With DFT-LDA, we obtain for YZnAs (P-6m2, #187) a formation energy from the elements of -0.81 eV atom⁻¹. With r2SCAN meta-GGA, we obtain for TiCoMo (Imma, #74) (remark: without LO-TO splitting) a top zone-centre optical mode of 343 1/cm. Calculations on NiCoO2 (R-3m) (+1.2% biaxial strain in the (0001) plane) with r2SCAN-L yield a volume per atom of 9.7 Å^3/atom. Calculations on Cs2SeCl4Br2 (I4/mmm, #139) (-1.5% equibiaxial strain in (001)) with r2SCAN meta-GGA yield a static relative permittivity of 6.9. Calculations on Mg2BeS3 (Cc, #9) (strained +3% in shear between [010] and [001]) with PBEsol0 yield a computed Eg (direct) of 5.180 eV. When SrZrO3 (Pnma) is measured, the volume is 13.79 Å³/atom (diffraction). Calculations on SrZrO3 (Imma, #74) with optPBE-vdW yield a volume per atom of 14.3 Å^3/atom. Calculations on NaIrTe2 (P-3m1, #164) with HLE17 yield an electron effective mass m* of 0.27 m₀. Calculations on Ir2CoNi (C2/m, #12) with DFT-LDA yield a density of states within about 0.2 eV of the Fermi energy of 1.521 states/eV per atom, a mean carrier speed at the Fermi energy of 3.035 10⁵ m/s, a spin polarisation in the vicinity of the Fermi level of -11.12 % and a largest on-site spin moment of 1.374 μB. Calculations on TiAu2Al (P63/mmc, #194) with HSE06 hybrid DFT yield a computed bandgap of 0.00 eV. With r2SCAN+D3(BJ), we obtain for InGeO3 (P-31m) a cell parameter a of 5.305 Å, a cell length c of 5.934 Å, a ρ_calc of 5.407 g/cm3 and a mean distance to the closest neighbouring atom of 1.859 Å. Calculations on Y2IrCuC (P4/mmm, #123) (at the lattice parameters of Y2IrAuC) with DFT (PBEsol) yield a ρλ figure of merit for c-axis transport of 16.69 10⁻¹⁶ Ω m². With GFN1-xTB (tight binding), we obtain for wurtzite GaAs (strained +2.25% in shear between [0001] and [11-20]) a strain energy per atom of 0.814 meV atom⁻¹ and a shear component of the stress tensor of 0.517 GPa. Calculations on Ta2NbSe6H3 (Cm) with r2SCAN+D3(BJ) yield a volume per atom of 16.8 Å^3/atom. Calculations on IrCuMg4 (P4/mmm, #123) with PET-OMAD-S (machine-learned potential) (remark: without LO-TO splitting) yield a top zone-centre optical mode of 279 1/cm. With DFT (PBEsol), we obtain for Ti4RhAu (P4/mmm) a B0 of 160 GPa. With DFT (PBEsol), we obtain for V2MoSi2 (P4/mbm, #127) (remark: doubtful: the average over energy may be far from the value at the Fermi level itself, and can even change the other way) a density of states within about 0.2 eV of the Fermi energy of 0.868 states/eV per atom. With DFT (PBEsol), we obtain for CdZn3SeTe3 (Amm2, #38) (+0.5% equibiaxial strain in (010)) (remark: without LO-TO splitting) a top zone-centre optical mode of 195 1/cm. With MACE-MPA-0 (machine-learned potential), we obtain for HfZrGeN (P-6m2, #187) an elastic constant C44 of 97.87 GPa, a VRH Poisson's ratio of 0.319, a longitudinal wave speed cL in a polycrystal of 5.229 km/s, a transverse sound velocity vt of the polycrystalline aggregate of 2.697 km/s and an elastic Debye temperature θD of 359.7 K. In experiments on unstrained SiC (R3m), the volume is 10.33 Å³/atom (diffraction). With vdW-DF3-opt1, we obtain for SiC (P-6m2, #187) (uniaxial [11-20] strain of -1%) a volume per atom of 13.6 Å^3/atom. With LDA+SOC, we obtain for Fe2As2O7 (C2/m) a magnetic moment per atom of 0.73 μB per atom. With PBEsol+DMFT, we obtain for YHfNi (P4/nmm, #129) a max. long-lived d moment (PM state) of 0.033 μB, a largest unscreened (instantaneous) d-shell local moment of 1.048 μB and a quasiparticle mass enhancement of 1.038. With HSE06 hybrid DFT, we obtain for ZrMoCN (P-6) (remark: doubtful: it includes the strain energy of another functional's geometry) a formation energy from the elements of -0.50 eV atom⁻¹. Calculations on stannite-type CuZn2InS4 (uniaxial [110] strain of +0.8%) with HSE06 hybrid DFT yield a lowest ω_opt(Γ) (< 0 if imaginary) of 82.43 1/cm. With DFT (PBEsol), we obtain for TiNbSiC (P-6m2) (on the lattice of TiNbGaC) a density of states within about 0.2 eV of the Fermi energy of 0.479 states/eV per atom. Calculations on BeGeN2 (I-42d, #122) with DFT (PBEsol) (remark: doubtful) yield an electron effective mass m* of 0.37 m₀. Experiment gives TiS2 (1T, P-3m1) a band gap of 0.17 eV. With HSE06 hybrid DFT, we obtain for TiS2 (Pbcn, #60) a computed bandgap of 1.05 eV. Calculations on CaIrZn (Imma, #74) with DFT (PBEsol) yield a lowest ω_opt(Γ) (< 0 if imaginary) of 70.44 1/cm, an electron-phonon coupling parameter of 0.712 and an electron mean free path at 300 K of 3.338 nm. Calculations on MnBi2 (Pnnm, #58) (at the lattice parameters of MnSb2) with optB86b-vdW yield a density of states within about 0.2 eV of the Fermi energy of 0.500 states/eV per atom, a spin polarisation in the vicinity of the Fermi level of -51.63 % and a largest on-site spin moment of 1.053 μB. Calculations on Cd2Zn3Te5 (I-4m2) with MACE-MPA-0 (machine-learned potential) yield a lowest ω_opt(Γ) (< 0 if imaginary) of 30.27 1/cm. With optB88-vdW, we obtain for CdSe (P42/mnm, #136) (strained +3.6% in shear between [110] and [001]) a strain energy per atom of 1.205 meV atom⁻¹ and a shear component of the stress tensor of 0.343 GPa. Calculations on EuOH (R-3m) with DFT-LDA yield a computed bandgap of 0.00 eV. Calculations on HfTiOS (P63mc, #186) with HSEsol+SOC yield a computed bandgap of 0.00 eV.